Within r2SCAN, Ba1 Nb4 O11 in P6322 is found to have a formation energy of -3.00 eV per atom.
Within r2SCAN, C6 Ga3 V16 Zn5 in P-6m2 is found to have a formation energy of -0.33 eV per atom.
Within r2SCAN, Mg3 S4 in P-3m1 is found to have a formation energy of -1.36 eV per atom.
Within r2SCAN, Co1 Re4 V3 in Im-3m is found to have a formation energy of -0.23 eV per atom.
Within r2SCAN+rVV10, Cd28 O5 S23 in P-4m2 is found to have a formation energy of -0.84 eV per atom.
Within r2SCAN, Nb1 W9 in P2/m is found to have a formation energy of -0.02 eV per atom.
Measurements on Hf1 Si1 (Pnma) find a formation enthalpy of -34 kcal/mol (298 K, listed as formation energy). Hf1 Si1 in I41/amd was studied in r2SCAN, where its formation energy equals -0.85 eV per atom.
Cu2Mg9S10 in P-3m1 was studied in PBEsol, where its formation energy equals -1.26 eV per atom.
BeZn2P2 in P1 was studied in r2SCAN, where its formation energy equals -0.27 eV per atom.
Within r2SCAN, magnetoplumbite-type SrGa12O19 is found to have a formation energy of -2.17 eV per atom.
Nd1 Pt1 Si1 in I41md was studied in r2SCAN, where its formation energy equals -1.24 eV per atom.
Within r2SCAN, Be1 Co2 Re1 Ti2 in P4/mmm is found to have a formation energy of -0.29 eV per atom.
Ta8Ni7B6 in P-6 was studied in r2SCAN, where its formation energy equals -0.29 eV per atom.
Within r2SCAN, Nb7 S8 in P-6m2 is found to have a formation energy of -1.13 eV per atom.
Within r2SCAN, Ga9 Hf2 Y1 in P4/mmm is found to have a formation energy of -0.43 eV per atom.
Cu2 La2 O1 Zr2 in I4/mmm was studied in r2SCAN, where its formation energy equals -0.99 eV per atom.
Be2 Co1 Ho1 Ni2 in Cmmm was studied in r2SCAN, where its formation energy equals -0.38 eV per atom.
Ba9 O10 Sn1 in P21 was studied in PBEsol, where its formation energy equals -2.48 eV per atom.
Measurements on ZrC (Fm-3m) find a formation enthalpy of -207.1 kJ/mol (298 K). rock-salt ZrC in Fm-3m was studied in r2SCAN, where its formation energy equals -1.00 eV per atom.
Mg2Ir2Be in P4/mbm was studied in r2SCAN, where its formation energy equals -0.41 eV per atom.
Ti5Re2B6 in Cmmm was studied in r2SCAN, where its formation energy equals -0.93 eV per atom.
Within r2SCAN, ordered Hf0.875Zr0.125O2 in P-42m is found to have a formation energy of -3.76 eV per atom.
Ge8 K2 Rb2 Si1 in I4mm was studied in r2SCANh, where its formation energy equals -0.11 eV per atom.
Within r2SCAN, Cu1 Na1 S7 Si3 in P31 is found to have a formation energy of -0.73 eV per atom.
Ge1 In1 O6 Sb1 in P321 was studied in r2SCAN+rVV10, where its formation energy equals -1.84 eV per atom.
Sc2Mg2N in R-3m was studied in vdW-DF-cx, where its formation energy equals -0.86 eV per atom.
Within r2SCAN, Al1 Os2 Ta5 Zr4 in Amm2 is found to have a formation energy of -0.36 eV per atom.
In1 O6 Sb1 Zn2 in R3 was studied in r2SCAN, where its formation energy equals -1.68 eV per atom.
P2 Re4 Y1 in P42/mnm was studied in r2SCAN, where its formation energy equals -0.63 eV per atom.
Hf3 In1 in Pm-3m was studied in r2SCAN, where its formation energy equals -0.18 eV per atom.
Within r2SCAN, C1 N3 Ta4 in P-6m2 is found to have a formation energy of -1.08 eV per atom.
CdIn3GeN5 in P21 was studied in r2SCAN, where its formation energy equals -0.09 eV per atom.